Formula	Symmetry	System	Method	Remark	Result	experimental value
GaAlO3	I4/mcm	-	DFT-LDA	-	me* 0.18 mₑ	-
MnFeCoSn	F-43m	cell parameters taken from MnFeCoGa	DFT (PBE)	-	DOS near EF (about ±0.2 eV) 0.623 states/eV per atom; Fermi velocity averaged over the Fermi surface 1.796 10⁵ m/s; spin polarisation near the Fermi level 85.71 %; largest atomic spin magnetic moment 2.562 μB	-
CsTi2P2	I4/mmm	-	SCAN	-	DOS near EF (about ±0.2 eV) 0.550 states/eV per atom	-
chalcopyrite magnesium silicon nitride	-	under uniaxial strain of -1% in the [001] direction	MACE-MPA-0+D3(BJ) (machine-learned potential)	-	volume per atom 11 Å3/atom	-
HfTiN	Pmn2_1	-	PET-OMat-S (machine-learned potential)	-	modulus of rigidity (Hill average) 109.9 GPa; E_VRH 276.2 GPa; νH 0.257; longitudinal sound speed in the polycrystalline material 5.947 km/s; shear sound speed (polycrystalline) 3.402 km/s; Debye temperature ΘD from the average sound velocity 466.8 K	-
InScN2	C2/m	-	PET-OMat-S (machine-learned potential)	-	E_form -0.8 eV/atom	-
YSc4InN6	Cm	+3.6% shear strain between [010] and [001]	DFT (PBEsol)	-	strain energy per atom 6.500 meV per atom; shear component of the stress tensor 4.844 GPa	-
EuZnGe	P6_3/mmc	-	PBE+U	-	net magnetization 2.4 μB/atom	EuZnGe (hexagonal ZrBeSi-type, P63/mmc): saturation moment per atom = 2.333 μB (single crystal, in a saturating field, 1.8 K, SQUID magnetometry)
SnPbGe2	Pmm2	-	DFT (PBEsol)	-	longest center-to-vertex distance in the Pb coordination polyhedron 2.867 Å	-
Fe2ZrSi2	I4/mmm	-	DFT (PBEsol)	-	ρλ product along [001] 9.349 10⁻¹⁶ Ω m²	-
C5Si	P3m1	(0001) plane strained biaxially by -1.5%	PET-OMat-S (machine-learned potential)	-	strain energy per atom 7.249 meV per atom; average in-plane stress (tensile positive) -10.67 GPa	-
NaPtGe3	I4mm	-	PET-OMat-S (machine-learned potential)	-	C44 15.64 GPa	-
Ti3Ta3Al2C4	P-3m1	-1.6% biaxial strain in the (11-20) plane	MACE-MPA-0 (machine-learned potential)	-	volume per atom 13 Å3/atom	-
Co2PtNiAl4	P4/mmm	-	revTPSS	doubtful: it includes the strain energy of another functional's geometry	E_form -0.7 eV/atom	-
Zr3S4Se2	-	sheet	rSCAN	-	IP 6.3 eV	-
TaRuZn2	Fm-3m	-	MACE-MPA-0 (machine-learned potential)	without LO-TO splitting	highest-frequency Γ mode without LO–TO splitting 210 cm-1	-
thallium antimony ditelluride (TlSbTe2)	R-3m	-	PET-OMat-S (machine-learned potential)	without LO-TO splitting	highest-frequency Γ mode without LO–TO splitting 130 cm-1	-
La2TiCoO6	Fm-3m	at 4 GPa	PBEsol+U	-	DOS near EF (about ±0.2 eV) 0.454 states/eV per atom; spin polarisation near the Fermi level -100 %; largest atomic spin magnetic moment 2.698 μB	La2TiCoO6 (P21/c) at ambient pressure: ordered moment = 2.88 μB (for Co, 1.5 K, neutron powder diffraction)
4H-SiC	P63mc	+2% biaxial strain in the (0001) plane	WC	doubtful: the result may have an error that comes from the set-up or the analysis	me* 0.34 mₑ	unstrained SiC (4H, P63mc): electron mass = 0.36 m_e (conductivity)
W3Mo3Co7	R3m	-	EAM (force field)	-	C44 60.98 GPa; νH 0.329; longitudinal sound speed in the polycrystalline material 5.173 km/s; shear sound speed (polycrystalline) 2.612 km/s; Debye temperature ΘD from the average sound velocity 365.3 K	-
disodium tetrasulfide (NaS2)	P-3m1	-	PET-OMAD-S (machine-learned potential)	doubtful: it includes the strain energy of another functional's geometry	energy per atom referenced to the I-42d structure 771.5 meV per atom	-
BaLa2Cu2O6	I4/mmm	-	DFT (PBEsol)	-	ρ_calc 7.005 g/cm^3; average nearest-neighbor distance 2.128 Å; lattice parameter along the a axis 3.849 Å; cell parameter along the c axis 20.42 Å; ⟨dNN⟩ (Ba site, 8-fold coordination) 2.751 Å	-
La2PtO4	I4/mmm	on the lattice of La2CuO4	DFT (PBE)	-	calculated band gap 0.0 eV	-
HfNb	Cm	-	r2SCAN meta-GGA	-	DOS near EF (about ±0.2 eV) 1.292 states/eV per atom	-
NaScZn4As4	P2/m	-	PET-OMat-S (machine-learned potential)	-	lowest zone-center optical phonon frequency (negative if imaginary) 59.32 cm-1	-
TiNbO4	Pmma	-1.5% uniaxial strain along [010]	DFT (PBEsol)	doubtful: the average over energy may be far from the value at the Fermi level itself, and can even change the other way	DOS near EF (about ±0.4 eV) 0.605 states/eV per atom	-
TiNbGe4	F222	at 20 GPa	SCAN	-	volume per atom 14 Å3/atom	-
Pt2ZnSn	F-43m	at 4 GPa	rev-vdW-DF2	-	volume per atom 17 Å3/atom	-
Ge3SnC4	P3m1	-	PBE+D3(BJ)	-	E_form 1.0 eV/atom	-
ZrPdSe4	P2/m	-	rev-vdW-DF2	-	DOS near EF (about ±0.2 eV) 0.307 states/eV per atom	-
Ga5ScN6	R3	-	DFT (PBEsol)	-	lowest zone-center optical phonon frequency (negative if imaginary) 137.9 cm-1; ⟨ε∞⟩ 6.137; directionally averaged long-wavelength refractive index 2.477; Δn (ne − no) 0.048	-
TiZrS4	P3m1	under uniaxial strain of -0.75% in the [11-20] direction	PBE+D3(BJ)	doubtful: the gap is so narrow that the bands may be inverted	me* 0.95 mₑ	-